Calculated properties

- Ba₂CaLa₃Ge₃Sn₃ (C2): DFT-PBEsol ΔEf -0.69 eV per atom
- Mn2RhGa (F-43m), Ge substituting for Ga, 1 in 8: DFT (r2SCAN) (remark: not the ground state; doubtful) energy of substitution 0.39 eV
- AuAl (Cmcm), Cd_Al center, 1 out of 12: DFT (r2SCAN) energy of substitution 0.49 eV
- CsNa2Bi (P-3m1), (10-10) surface, 9.7 Å film: DFT (LDA) density of states within about 0.2 eV of the Fermi energy 0.208 states/eV per atom
- Mg2Au (Pnma), neutral Mg vacancy (site 1 of 2), 24-atom cell: WC density of states within about 0.4 eV of the Fermi energy 0.334 states/eV per atom
- Ga₆AlAs₄Sb₃ (P1), neutral As_Sb center (site 3 of 3), 28 atoms per supercell: hybrid DFT (HSE06) calculated largest gap near EF 0.952 eV, calculated energy gap between occupied and unoccupied states 0.952 eV
- Cu₂GeS₂Se (Imm2), (0 1 0) surface plane, 22.4 Å thin film: hybrid DFT (HSE06) calculated E_gap 0.77 eV
- Sr₂CuP₂O₈ (C2/m): DFT-PBEsol (remark: not the ground state) volume 14.1 Å^3/atom
- Ti₂NbIn (Fm3̄m): DFT-PBEsol calculated E_gap 0.00 eV
- TlSe-type In₀.₅Ga₀.₅Se (I4/mcm), (1 0 0) surface plane, 8.1 Å thin film: TM work function Φ 4.99 eV
- Cs₂SiH₆ (Fm3̄m): PET-MAD-S 1.6 (machine-learned potential) C11 16.71 GPa, C12 15.00 GPa, C44 -5.98 GPa
- MnTeMoO₆, neutral v_Mn center in a sheet, 36 atoms per supercell: r2SCAN+rVV10 (remark: doubtful) IP 6.38 eV
- CsZnTlF4 (Fmm2): HSE06+BSE binding energy E_bind of the lowest momentum-direct exciton 0.907 eV, refractive index at λ = 589 nm from the Bethe–Salpeter equation 1.808
- Ba5Bi2O2 (C2/m): HISS electron effective mass 0.67 m_e
- ordered Hg₀.₅Zn₀.₅S (Pm), neutral v_S center (site 4 of 6), 24-atom cell, μi = μi(pure element): DFT-PBEsol formation energy E_f 2.19 eV
- Ag₂CdSiS₄ (Pmn2₁), Sb_Cd center, 1 out of 4: HISS calculated largest gap near EF 1.574 eV, calculated energy gap between occupied and unoccupied states 1.574 eV, net spin magnetisation per cell 1 μB, largest single-site spin moment (m_max) 0.333 μB [observed: undoped Ag2CdSiS4 (Pmn21): band gap = 2.56 eV (powder, diffuse reflectance)]